| Crystal | Space group | Case | expt. | Functional | Result |
|---|---|---|---|---|---|
| ordered AlAs0.5Sb0.5 | #160 | (0001)-plane biaxial strain: +0.75% | - | LDA | lattice constant a 4.194 Å; lattice constant c 20.35 Å; density 4.028 g/cm³; mean distance to the nearest neighbour 2.509 Å; shortest distance from Al to its first shell of neighbours 2.451 Å; longest distance from Al to its first shell of neighbours 2.647 Å |
| Cr2PtBC | #63 | - | - | GGA-PBE | lattice constant a 2.768 Å; lattice constant b 11.32 Å; lattice constant c 12.94 Å |
| ordered Ta0.75Nb0.25Ru | #139 | at p = 8 GPa | - | GGA-PBE | lattice constant a 4.291 Å; lattice constant c 13.52 Å; density 13.88 g/cm³; mean distance to the nearest neighbour 2.702 Å; shortest distance from Ru to its first shell of neighbours 2.674 Å; longest distance from Ru to its first shell of neighbours 3.197 Å |
| TiSiO4 | #65 | (001)-plane biaxial strain: +1.6% | - | GGA-PBE | lattice constant a 6.396 Å; lattice constant b 6.462 Å; lattice constant c 2.782 Å; density 4.042 g/cm³; mean distance to the nearest neighbour 1.851 Å; shortest distance from Ti to its first shell of neighbours 1.926 Å |
| ordered Sn0.125Si0.875C | #160 | uniaxial strain ∥ [11-20]: -1% | - | GGA-PBE | lattice constant a 3.153 Å; lattice constant c 62.28 Å; density 3.845 g/cm³; mean distance to the nearest neighbour 1.902 Å; shortest distance from Sn to its first shell of neighbours 2.053 Å; longest distance from Sn to its first shell of neighbours 2.211 Å |
| ordered Ge0.75Si0.25 | #8 | (001)-plane biaxial strain: -3% | - | GGA-PBEsol | lattice constant a 12.77 Å; lattice constant b 3.861 Å; lattice constant c 11.41 Å; density 4.797 g/cm³; mean distance to the nearest neighbour 2.376 Å; shortest distance from Ge to its first shell of neighbours 2.360 Å |
| ordered InGa0.5Al0.5O3 | #187 | - | - | GGA-PBE | lattice constant a 3.329 Å; lattice constant c 12.12 Å; density 6.028 g/cm³; mean distance to the nearest neighbour 1.985 Å; shortest distance from In to its first shell of neighbours 2.207 Å; longest distance from In to its first shell of neighbours 2.208 Å |
| AuCu | P-6m2 | - | AuCu (tetra-auricupride, P4/mmm): density = 15.03 g/cm³ | GGA-PBE | lattice constant a 2.859 Å; lattice constant c 4.334 Å; density 14.10 g/cm³; mean distance to the nearest neighbour 2.724 Å; shortest distance from Au to another atom 2.724 Å |
| SnSeTe | #156 | (0001)-plane biaxial strain: -2% | - | PBE+D3(BJ) | lattice constant a 4.037 Å; lattice constant c 5.754 Å; density 6.650 g/cm³; mean distance to the nearest neighbour 2.858 Å; shortest distance from Te to its first shell of neighbours 2.940 Å |
| Li2TaSbO6 | R3 | - | - | LDA | lattice constant a 5.083 Å; lattice constant c 13.61 Å; density 6.747 g/cm³; mean distance to the nearest neighbour 1.949 Å; shortest distance from Sb to its first shell of neighbours 1.956 Å; longest distance from Sb to its first shell of neighbours 1.999 Å |
| RbLuV2O7 | #123 | - | - | PBE+U | lattice constant a 3.708 Å; lattice constant c 10.63 Å |
| Eu2Ni5C3 | #127 | - | - | PBE+U | lattice constant a 8.286 Å; lattice constant c 4.037 Å |
| MnZn2SiO5 | #129 | - | - | PBE+U | lattice constant a 6.614 Å; lattice constant c 4.680 Å |
| CaGa2P2 | #194 | at p = 1 GPa | CaGa2P2 (hexagonal, P63/mmc) at ambient pressure: a = 3.824, c = 16.393 Å (single crystal, 200 K), density = 3.853 g/cm³ (single crystal, 200 K, X-ray density) | GGA-PBE | lattice constant a 3.851 Å; lattice constant c 16.44 Å; density 3.799 g/cm³; mean distance to the nearest neighbour 2.532 Å; shortest distance from P to its first shell of neighbours 2.437 Å; longest distance from P to its first shell of neighbours 2.437 Å |
| Na16Eu6C | #229 | - | - | PBE+U | lattice constant a 12.03 Å |
| NaFeO2 | #12 | (100)-plane biaxial strain: +2.4% | unstrained NaFeO2 (phase not stated): density = 4.05 g/cm³ | GGA-PBE | lattice constant a 5.315 Å; lattice constant b 3.097 Å; lattice constant c 5.803 Å; density 4.091 g/cm³; mean distance to the nearest neighbour 2.160 Å; shortest distance from Na to its first shell of neighbours 2.408 Å |
| AlB5N6 | #189 | - | - | rVV10 | lattice constant a 4.546 Å; density 2.336 g/cm³; mean distance to the nearest neighbour 1.493 Å |
| Ge3Sb2S3Te3 | #8 | (100)-plane biaxial strain: +1.5% | - | r²SCAN | lattice constant a 12.96 Å; lattice constant b 5.977 Å; lattice constant c 9.035 Å; density 4.890 g/cm³; mean distance to the nearest neighbour 2.550 Å; shortest distance from Te to its first shell of neighbours 2.717 Å |
| VRuO4 | Cmmm | -1% biaxial strain in the (001) plane | - | GGA-PBE | lattice constant a 6.513 Å; lattice constant b 6.607 Å; lattice constant c 2.826 Å; density 5.898 g/cm³; mean distance to the nearest neighbour 1.912 Å; shortest distance from V to its first shell of neighbours 1.894 Å |
| CdSnO3 | R32 | - | CdSnO3 (perovskite type, Pnma): density = 7.615 g/cm³ (X-ray cell volume) | GGA-PBEsol | lattice constant a 5.567 Å; lattice constant c 14.39 Å; density 7.199 g/cm³; mean distance to the nearest neighbour 2.110 Å |
| FeCu3Co4Mn4Ni4 | I4mm | at 2.5 GPa | - | GGA-PBE | lattice constant a 5.741 Å; lattice constant c 11.07 Å; density 8.530 g/cm³; mean distance to the nearest neighbour 2.436 Å; shortest distance from Co to its first shell of neighbours 2.409 Å; longest distance from Co to its first shell of neighbours 2.917 Å |
| GaAlNP | #160 | - | - | GGA-PBE | lattice constant a 3.477 Å; lattice constant c 17.98 Å; density 3.751 g/cm³; mean distance to the nearest neighbour 2.001 Å |
| KNiAs3O9 | P-6c2 | - | - | PBE+U | lattice constant a 7.018 Å; lattice constant c 10.30 Å |
| CaGa2HfO6 | #148 | at p = 3 GPa | - | r²SCAN | lattice constant a 5.204 Å; lattice constant c 16.31 Å; density 5.913 g/cm³; mean distance to the nearest neighbour 1.981 Å; mean distance from the Hf site to its 6 nearest neighbours 2.076 Å |
| matlockite-type BaFCl | - | - | a = 4.38, c = 7.23 Å (E01 type, X-ray diffraction), density = 4.51 g/cm³ (tetragonal, 291 K) | GGA-PBE | lattice constant a 4.440 Å; lattice constant c 7.339 Å; density 4.403 g/cm³; mean distance to the nearest neighbour 2.868 Å; shortest distance from Ba to its first shell of neighbours 2.679 Å; longest distance from Ba to its first shell of neighbours 2.679 Å |
| CsPd2F5 | #74 | (001)-plane biaxial strain: +0.75% | CsPd2F5 (Imma): a = 6.473, b = 7.853, c = 10.718 Å (diffraction, on the paper's own axes) | GGA-PBE | lattice constant a 6.424 Å; lattice constant b 8.158 Å; lattice constant c 11.30 Å; density 4.944 g/cm³; mean distance to the nearest neighbour 2.205 Å; shortest distance from Cs to its first shell of neighbours 3.132 Å |
| In5AlP4As2 | #156 | (0001)-plane biaxial strain: -1% | - | r²SCAN | lattice constant a 4.121 Å; lattice constant c 20.64 Å; density 4.784 g/cm³; mean distance to the nearest neighbour 2.513 Å; shortest distance from Al to its first shell of neighbours 2.371 Å; longest distance from Al to its first shell of neighbours 2.501 Å |
| Nb2AsP | Pc | -0.75% uniaxial strain along [001] | - | GGA-PBEsol | lattice constant a 4.787 Å; lattice constant b 4.789 Å; lattice constant c 6.156 Å; density 7.431 g/cm³; mean distance to the nearest neighbour 2.539 Å; shortest distance from P to its first shell of neighbours 2.527 Å |
| ordered PbCd1.5Zn0.5Se3 | #123 | at p = 2 GPa | - | r²SCAN | lattice constant a 4.119 Å; lattice constant c 16.90 Å; density 7.479 g/cm³; mean distance to the nearest neighbour 2.747 Å; shortest distance from Pb to its first shell of neighbours 2.913 Å; longest distance from Pb to its first shell of neighbours 2.983 Å |
| Zr3CN | #161 | - | - | GGA-PBE | lattice constant a 5.707 Å; lattice constant c 15.95 Å; density 6.637 g/cm³; mean distance to the nearest neighbour 2.284 Å; shortest distance from C to its first shell of neighbours 2.303 Å; longest distance from C to its first shell of neighbours 2.335 Å |
| Mn | #213 | - | Mn (body-centred cubic): density = 7.43 g/cm³ | GGA-PBEsol | lattice constant a 5.942 Å; density 8.695 g/cm³; mean distance to the nearest neighbour 2.327 Å; shortest distance from Mn to another atom 2.267 Å |
| VBrCl | Cm | - | - | PBE+D3(BJ) | lattice constant a 6.046 Å; lattice constant b 3.676 Å; lattice constant c 6.009 Å; density 4.137 g/cm³; mean distance to the nearest neighbour 2.510 Å; β of the conventional cell 91.81 ° |